DFT results

## MgRhP (space group Pnma)
r²SCAN results
elastic shear modulus: 59 GPa
tensile modulus: 157 GPa

## Sr3Al2O5F2 (space group I4/mmm), interstitial Cu
r²SCAN, against HSE06's band edges results
donor ionization energy: 2.87 eV
energy of the defect's acceptor level (E_VBM = 0): 2.10 eV
deepest defect level measured from the nearest band edge: 2.10 eV

## In₂SeS₂ (space group Cc)
HSE results
calculated E_g^dir: 2.42 eV

## Ca₇Ti₈TcO₂₄ (space group Pm)
HSE results
calculated VBM–CBM gap: 1.93 eV

## gallium phosphate (space group P2₁/c)
HSE results
calculated VBM–CBM gap: 6.72 eV
observed: GaPO4 (P3121): band gap = 7.1 eV

## thallium(I) telluride (space group P6₃/mmc)
r²SCAN+rVV10 results
cell volume per atom: 35.4 Å^3/atom
observed: Tl2Te (C2/c): volume = 32.68 Å³/atom (293 K, diffraction)

## orthorhombic strontium stannate (space group Pnma)
HSE results
calculated VBM–CBM gap: 3.54 eV
observed: optical gap = 3.88 eV (orthorhombic, powder, UV-Vis reflectance)

## Sc₂Hf₂TaSi₃ (space group Cmcm)
GGA-PBEsol results
magnetic moment: 0.00 μB/atom

## BeZnAsI (space group Pna2₁)
r²SCAN+rVV10 results
cell volume per atom: 23.6 Å^3/atom

## Cs2Zr27Bi18N18 (space group P-6m2)
r²SCAN results
cell volume per atom: 22.6 Å^3/atom

## NbMoNi₃Si (space group R3m)
r²SCAN results
B_0: 241 GPa

## Ga4GeSb2Se (space group I-42m)
r²SCAN+rVV10 results
formation enthalpy: -0.25 eV atom⁻¹

## Ba2SbF (space group R-3m)
r²SCAN+rVV10 results
magnetic moment: 0.00 μB/atom

## lanthanum oxycarbonate(312̄) surface (space group C2/c)
r²SCAN results
valence band maximum below the vacuum level: 5.50 eV

## IrOsSbTeS₂ (space group P2₁), no spin
r²SCAN+rVV10 results
cell volume per atom: 18.4 Å^3/atom

## Ir₅Si₄(0001) surface (space group R3̄m)
r²SCAN results
WF: 5.53 eV

## Ba₃NiC₆ (space group P6₃/m)
r²SCAN+rVV10 results
B_0: 49 GPa

## AlV₂F₁₂ (space group P2₁)
r²SCAN+U+rVV10 results
formation enthalpy: -3.11 eV atom⁻¹

## ThMo6Se3S5 (space group R3)
a fit to the RPA's screening (on r²SCAN's bands) results
range-separation parameter: 1.38 Å⁻¹

## Ti₃NbC₃N (space group Pm3̄m)
r²SCAN results
cell volume per atom: 10.3 Å^3/atom

## RaPd₅ (space group P6/mmm)
GGA-PBEsol results
⟨γ⟩_Wulff: 1.30 J/m²
fraction of the Wulff shape covered by the predominant {hkl} family: 30 %
ECS flatness: 1
elongation of the equilibrium crystal shape: 1.13
sphericity (Wulff construction): 0.98
formation energy of a 5 nm nanoparticle: -0.067 eV atom⁻¹

## SrCa₃Mn₈O₁₆ (space group Pm)
a search for hops corrected in HSE06 (with a learned potential, which alone relaxed some or all structures) results
V_Ca hopping barrier E_mig for the easiest percolating pathway at the HSE06 level: 1.40 eV

## K₃TaNb₂O₉ (space group P3̄)
HSE results
formation enthalpy: -2.64 eV atom⁻¹

## Sr₂Ca₂Cu(PO₄)₃ (space group I4̄)
r²SCAN results
B_0: 77 GPa